Simulation summary

With MACE-MPA-0 (machine-learned potential), we obtain for HfSnSi2O8 (P1) a formation energy from the elements of -2.67 eV/atom.
Calculations on HZn2AsO5 (P-1) with LDA yield a formation energy from the elements of -1.55 eV/atom. Measurements on HZn2AsO5 (Pnnm) find a formation enthalpy of -1402 kJ/mol (powder, 298.15 K, acid-solution calorimetry in 5 N HCl).
Calculations on Mo$_3$WGe$_4$Si$_4$ (I4mm) with PBEsol yield a formation energy from the elements of -0.36 eV/atom.
With PET-MAD-S 1.6 (machine-learned potential), we obtain for CsRbSr$_2$Cl$_6$ (Amm2) a formation energy from the elements of -2.64 eV/atom.
Calculations on layered hexagonal AlN (P63/mmc) with LDA (remark: doubtful: it includes the strain energy of another functional's geometry) yield a formation energy from the elements of -1.64 eV/atom. Measurements on AlN (P63mc) find a formation enthalpy of -76.1 kcal/mol (298 K, dissociation pressure).
With PBEsol+D3, we obtain for BiSbSeTe$_2$ (Pm) (remark: doubtful: it includes the strain energy of another functional's geometry) a formation energy from the elements of -0.17 eV/atom.
Calculations on In3GaTe4 (Cmcm) with PBE yield a formation energy from the elements of -0.29 eV/atom.
Calculations on Ge$_3$Si$_5$C$_5$Sn$_3$ (Pm) with r2SCAN yield a formation energy from the elements of 0.41 eV/atom.
Calculations on CaCdF$_4$ (Pmmn) with PBE yield a formation energy from the elements of -3.05 eV/atom.
With PBE, we obtain for WMoGe$_2$Si$_2$ (Cmmm) a formation energy from the elements of -0.19 eV/atom.
With PBE, we obtain for KAgSiO3 (C2/c) (remark: doubtful: it includes the strain energy of another functional's geometry) a formation energy from the elements of -1.75 eV/atom.
With r2SCAN, we obtain for InGaAl3Sb5 (Cm, #8) a formation energy from the elements of -0.24 eV/atom.
Calculations on scheelite-type lead molybdenum oxide with PBEsol yield a formation energy from the elements of -1.92 eV/atom. When it is measured, the formation enthalpy is -1051.9 kJ/mol (wulfenite, 298.15 K).
With PBEsol+D3, we obtain for sphalerite (zinc monosulfide) (remark: doubtful: it includes the strain energy of another functional's geometry) a formation energy from the elements of -0.89 eV/atom. Experiment gives it a formation enthalpy of -205.98 kJ/mol (298 K, more stable of two crystalline forms).
Calculations on MgYGa (P$\bar{6}$2m) with PET-OMAD-S (machine-learned potential) yield a formation energy from the elements of -0.54 eV/atom.
With rev-vdW-DF2, we obtain for Sn$_2$SiS$_4$ (P2$_1$/c) a formation energy from the elements of -0.67 eV/atom.
Calculations on RuCo$_5$Ni (Cm) with SevenNet-l3i5 (machine-learned potential) yield a formation energy from the elements of 0.04 eV/atom.
Calculations on ordered SnS$_{0.75}$Se$_{0.25}$ (Pm) with rev-vdW-DF2 yield a formation energy from the elements of -0.56 eV/atom.
Calculations on cubic aluminum monophosphide with PET-OMAD-S (machine-learned potential) yield a formation energy from the elements of -0.57 eV/atom. When it is measured, the formation enthalpy is -166.5 kJ/mol (single crystal, 298 K).
Calculations on ordered Ba$_{0.25}$Sr$_{0.75}$Si$_2$ (R32) with PBE yield a formation energy from the elements of -0.37 eV/atom.
Calculations on YScN2 (P4/mmm) with PBEsol yield a formation energy from the elements of -1.90 eV/atom.
With PBEsol, we obtain for TaNb$_2$W$_3$C$_5$ (Cm) a formation energy from the elements of -0.32 eV/atom.
Calculations on Ga$_2$AlAs$_3$ (Imm2) with LDA (remark: doubtful: it includes the strain energy of another functional's geometry) yield a formation energy from the elements of -0.36 eV/atom.
With LDA, we obtain for 2H β-gallium monoselenide a formation energy from the elements of -0.55 eV/atom. When GaSe (phase not stated) is measured, the formation enthalpy is -161.2 kJ/mol.